Computed values

According to PBEsol, orthorhombic Cr$_{3}$CP (Cmcm, #63) (spin-paired calculation) has an average volume per atom of 10 Å³/atom. According to PBEsol, hexagonal Hf$_{5}$Ta (P$\bar{6}$2m, #189) has an average volume per atom of 21 Å³/atom. Experimentally, PbZrO3 (Pbam) has a volume of 14.25 Å³/atom (300 K, diffraction). According to r²SCAN, monoclinic PbZrO$_{3}$ (lead zirconate) (P2$_{1}$/m, #11) has an average volume per atom of 14 Å³/atom. At the r²SCAN level, CaPdGa4 (Cmcm) shows an average volume per atom of 18 Å³/atom. According to HSE06, cubic YGaCl$_{6}$ (Fm$\bar{3}$m, #225) has an average volume per atom of 31 Å³/atom. According to r2SCAN+D3(BJ), InSbSe3 (Cmc21) has an average volume per atom of 27 Å³/atom. At the HSE06 level, Pb4SSe2Te (R3m) (R3m order with 10% unlike pairs) shows an average volume per atom of 30 Å³/atom. According to r²SCAN, Ba2MgUO6 (Fm-3m) (+2% biaxial strain in the (111) plane) has an average volume per atom of 15 Å³/atom. At the rMS-RPBEl level, YPd2Zn (P63/mmc) shows an average volume per atom of 19 Å³/atom. At the HSE06 level, rhombohedral CdInAsTe (R3m, #160) shows an average volume per atom of 32 Å³/atom. According to r²SCAN, trigonal CsMnOsO$_{6}$ (P$\bar{3}$1m, #162) has an average volume per atom of 17 Å³/atom. At the PET-OMat-S (machine-learned potential) level, tetragonal Ti$_{4}$PdCu (P4/mmm, #123) shows an average volume per atom of 16 Å³/atom.